Formula	Space group	System	observed	Functional	Calculated E_gap [eV]
Cd2TiSnO6	R3	-2% biaxial strain in the (0001) plane	-	PBEsol	2.2
Ga₃Sn	Cm	-	-	r²SCAN	0.0
AlCo₂Ir	P4/mmm	-	-	LDA	0.0
Sn3S5Se	P3m1	-2.25% biaxial strain in the (0001) plane, other dimensions held	-	HSE06@PBE	1.3
CsBiZr2O6	P4/mmm	-	-	LDA	1.9
Nowotny–Juza LiNZn	-	+1.6% (110) biaxial strain	unstrained LiNZn (F-43m): band gap 1.98 eV (photoacoustic spectroscopy)	HSE06@PBE	1.7
Al₃N₄Sc	P3m1	P = 8 GPa	-	PBEsol	3.0
Ge₅Si₃	R3m	+3% (0001) biaxial strain	-	LDA	0.0
Mo₂N₆TaW₃	P3m1	under biaxial strain of +1.6% in the (0001) plane, other dimensions fixed	-	SCAN	0.0
C₄GeSi₄Sn	Imm2	under biaxial strain of +3% in the (001) plane, other dimensions fixed	-	PBE	0.0
Ni3Cu3Sn2	R3m	at 3 GPa	-	LDA (VWN)	0.0
BiNbO₆Pb₂	Pmm2	-	-	HSE06@PBE	2.3